crystal  symmetry  case  method  result  experiment
YCuAs$_2$  P4/nmm  -  DFT-PBEsol  C$_{33}$ 141.2 GPa; C$_{44}$ 55.54 GPa; Voigt-Reuss-Hill Poisson ratio ν$_{VRH}$ 0.257; longitudinal acoustic velocity (polycrystalline average) 5.055 km/s; speed of sound (shear waves, polycrystal) 2.891 km/s; elastic Debye temperature θ$_D$ 364.1 K  Debye temperature = 265 K (polycrystal, calorimetric, heat-pulse calorimetry)
AlRu  P6$_3$/mmc  -  DFT-PBEsol  bulk modulus B 207 GPa  AlRu (Pm-3m): bulk modulus = 208 GPa
rock-salt BaS  Fm-3m  +1.5% biaxial strain in the (111) plane, other dimensions held  GLLB-SC  hole effective mass (harmonic mean over directions) 0.717 m₀  -
Li$_2$O  Fm$\bar{3}$m  at 3 GPa  HSE06@PBE  theoretical smallest direct gap 7.363 eV  -
ordered Sn$_{0.25}$Si$_{0.75}$  P$\bar{4}$m2  +1.5% biaxial strain in the (001) plane, other dimensions held  DFT-PBE  energy relative to the unstrained structure 5.101 meV atom⁻¹; average of the two in-plane principal stresses (tension taken as positive) 2.295 GPa  -
rock-salt LiCl  -  +3.6% biaxial strain in the (001) plane, other dimensions held  HSE06@PBE  theoretical smallest direct gap 7.409 eV  unstrained LiCl (Fm-3m): optical gap = 8.6 eV (lowest absorption peak)
AlB2-type HfB$_2$  -  -  DFT-PBEsol  bulk modulus B 266 GPa  bulk modulus = 282 GPa (powder, radial X-ray diffraction under pressure)
MgSiO$_3$  R$\bar{3}$c  -  DFT-PBEsol  ΔE$_f$ -2.63 eV atom⁻¹  MgSiO3 (phase not stated): formation enthalpy = -370.2 kcal/mol (298 K)
Lu  P6$_3$/mmc  +2% uniaxial strain along [0001], other dimensions held  PBE+SOC  density of states within about 0.2 eV of the Fermi energy 1.695 states/eV per atom; average Fermi velocity 2.975 10⁵ m/s  -
Al2GaP2As  I-4m2  -  DFT-r2SCAN  hole effective mass (harmonic mean over directions) 0.284 m₀  -
SrAuSb  P6$_3$/mmc  -  DFT-PBEsol  bulk modulus B 55 GPa  -
V$_2$CN  P$\bar{6}$m2  -  DFT-r2SCAN  bulk resistivity × MFP, basal plane 14.60 10⁻¹⁶ Ω m²; ρ$_0$ × λ (∥ c) 4.190 10⁻¹⁶ Ω m²  -
MgZn$_2$S$_2$Te  P3m1  on the lattice of CdZn2S2Te  DFT-r2SCAN  theoretical E$_g$ 0.95 eV  -
D022-TiGa3  I4/mmm  +1% biaxial strain in the (001) plane  DFT (LDA)  average volume per atom 15.0 Å3/atom  unstrained TiGa3 (I4/mmm): volume = 15.67 Å³/atom (diffraction)
NaCl-type LiI  -  -1.5% biaxial strain in the (001) plane  PBE+D3  hole effective mass (harmonic mean over directions) 0.660 m₀; energy relative to the unstrained structure 1.886 meV atom⁻¹; average of the two in-plane principal stresses (tension taken as positive) -0.791 GPa  -
IrO2  P42/mnm  -  DFT-PBE  density of states within about 0.2 eV of the Fermi energy 0.495 states/eV per atom  -